We ran PET-OMat-S (machine-learned potential) on Ta substituting for Ti (site 2 of 2) in HfTi4Se10 (P-3m1) (1 in 12) (remark: doubtful: it includes the strain energy of another functional's geometry) and found that its ΔE_sub is 0.8 eV.
We ran LDA on SnCuMg(110) (No. 216) (11.0 Å film) (remark: doubtful) and found that its mean density of states in a window of roughly ±0.2 eV centred on EF is 0.326 states/eV per atom.
We ran vdW-DF-C09 on ordered Hf0.5Ti0.5Si2(010) (No. 38) (3.6 Å film) and found that its WF is 4.5 eV.
When Sb substituting for Nb in NbWS2Se2 (P-6m2) (1 in 4) is calculated with MACE-MPA-0 (machine-learned potential) (remark: doubtful: it includes the strain energy of another functional's geometry), the ΔE_sub is 3.6 eV.
When Ni2Fe3 (No. 123) is calculated with PBE, the unit-cell edge length a is 2.496 Å and the c-axis length is 18.29 Å.
We ran r2SCAN on a neutral germanium-on-titanium antisite defect (site 1 of 2) in ordered TiPtGe0.5Si0.5 (No. 160) (24-atom cell, from the pure elements) and found that its energy of formation is 2.7 eV.
When a (001)-cut slab of cobalt monosilicide (CoSi) (about 9 Å thick, with Ni for the outermost Co) is calculated with PBEsol, the WF is 4.8 eV.
We ran PBEsol on Sn2CuAu(10-10) (No. 164) (14.9 Å film) and found that its mean density of states in a window of roughly ±0.2 eV centred on EF is 0.415 states/eV per atom.
We ran rev-vdW-DF2 on a two-dimensional crystal of Al2InTlBr8 (No. 2) (1 layer) and found that its formation energy from the elements is -1.1 eV per atom.
We ran PBEsol on Ru2Mg3(001) (No. 213) (7.0 Å film) and found that its calculated bandgap is 0.0 eV.
When a neutral silicon vacancy in niobium disilicide (NbSi2) (No. 153) (27-atom cell) is calculated with PBEsol (remark: doubtful: the average over energy may be far from the value at the Fermi level itself, and can even change the other way), the mean density of states in a window of roughly ±0.4 eV centred on EF is 0.351 states/eV per atom.
When the (100) surface of FeNiB2 (Pmn21) (9.2 Å film) is calculated with RPBE (remark: doubtful), the mean density of states in a window of roughly ±0.2 eV centred on EF is 0.434 states/eV per atom.
When Si substituting for Al (site 1 of 2) in ScGaAl2N4 (P3m1) (1 in 8) is calculated with PBEsol, the calculated maximum gap around the Fermi energy is 2.335 eV and the calculated occupied-unoccupied gap is 0.000 eV.
When a two-dimensional crystal of ordered In0.5Ga0.5S (No. 186) (2 layers) is calculated with r2SCAN+D3(BJ) (remark: doubtful), the mh* (harmonic average over directions) is 4.108 m0.
When the (11-20) surface of In3P2As (P3m1) (8.4 Å film) is calculated with PET-OMat-S (machine-learned potential), the surface energy σ is 0.5 J/m².
When ZnPS3 (C2/m) is measured, the optical gap is 3.3 eV (taking the gap as direct, at room temperature, from a Tauc plot of absorption, on a single crystal). When ZnPS3 (No. 12) is calculated with HSE06@PBE, the calculated bandgap is 3.2 eV.
We ran PET-OMAD-S (machine-learned potential) on a neutral Ge vacancy (next to 4 Si) in Si4Ge3Sn (P3m1) (32-atom cell, from the pure elements) and found that its energy of formation is 3.4 eV.
When phosphorus substituting for silicon (next to 4 Si) in GeSi2 (No. 156) (1 in 16) is calculated with r2SCAN, the ΔE_sub is 0.4 eV.
We ran AM05 on Sc2YN3(110) (No. 139) (4.6 Å film) and found that its E_vac − E_VBM is 2.6 eV.
As measured, PbSbO2Br (alloy, I4/mmm) has a band gap of 2.67 eV (UV/Vis diffuse reflectance). When PbSbO2Br (No. 107) is calculated with HSE06, the calculated bandgap is 2.3 eV.
When a sheet of Zn3Si2GeS9 is calculated with PBEsol, the formation energy from the elements is -0.5 eV per atom.
In the lab, undoped SrTiO3 (perovskite, Pm-3m) shows a band gap of 3.3 eV. When hafnium substituting for titanium in cubic strontium titanate (1 in 7) is calculated with PBEsol, the calculated maximum gap around the Fermi energy is 1.979 eV and the calculated occupied-unoccupied gap is 1.979 eV.
We ran r2SCAN on Cd3TeSSe (Cm) and found that its average volume per atom is 30 Å3/atom.
We ran PBE on ordered PdSi0.5Ge0.5(010) (No. 26) (18.5 Å film) (remark: doubtful: it includes the strain energy of another functional's geometry) and found that its surface energy σ is 1.4 J/m².